Simulation summary

- NbPt2Cu [P4/mmm]: r²SCAN average volume per atom 14.8 A^3/atom
- C16H36Ag2N8O8 [P-1]: r2SCAN+rVV10 average volume per atom 8.0 A^3/atom
- YAl2Sn2 [Cmcm]: r²SCAN average volume per atom 22.2 A^3/atom
- Pb2SnF8 [C2/m]: r²SCAN average volume per atom 16.7 A^3/atom
- Li4CrNbTe2O12 [P1]: r²SCAN average volume per atom 10.0 A^3/atom
- Na2AgPdO4 [P2/m]: r²SCAN average volume per atom 12.0 A^3/atom
- K2BaPu2O7 [I4/mmm]: r2SCAN+U average volume per atom 17.2 A^3/atom
- LuNi2Ge2 [I4/mmm]: r²SCAN average volume per atom 15.4 A^3/atom
- C16H12N2O5Pb [C2/c]: r2SCAN+rVV10 average volume per atom 10.5 A^3/atom
- RbNbWO6 [Imma]: r²SCAN average volume per atom 15.5 A^3/atom
- La2MgAu4Sn [P-3m1]: r²SCAN average volume per atom 23.8 A^3/atom
- Ag2HgNpO6 [P-1]: r²SCAN average volume per atom 15.7 A^3/atom
- Ti5Ge3C [P63/mcm]: r²SCAN average volume per atom 14.4 A^3/atom
- Co2IO6 [P2/m]: r2SCAN+U average volume per atom 11.4 A^3/atom
- Pb2BiAlS5 [Cmc2_1]: r²SCAN average volume per atom 24.5 A^3/atom
- Er5Bi3 [Pnma]: r2SCAN+rVV10 average volume per atom 28.0 A^3/atom
- Y2AgAu [P4/mmm]: r²SCAN average volume per atom 23.4 A^3/atom
- Mg2Ru5SiP2 [P4/mbm]: r²SCAN average volume per atom 13.9 A^3/atom
- Sc12Ni6Te [Im-3]: r²SCAN average volume per atom 19.4 A^3/atom
- Cs6AlAs3 [P2_1/m]: r2SCAN+rVV10 average volume per atom 37.5 A^3/atom
- Tm5Si2Sb2 [Cmce]: r²SCAN average volume per atom 24.7 A^3/atom; vs lab value: volume = 24.52 Å³/atom (diffraction)
- Ca2RhSn2 [C2/m]: r²SCAN average volume per atom 25.5 A^3/atom
- MnFe14Co [Cmmm]: r²SCAN average volume per atom 11.9 A^3/atom
- Ta3Al3C [Fd-3m]: r²SCAN average volume per atom 14.4 A^3/atom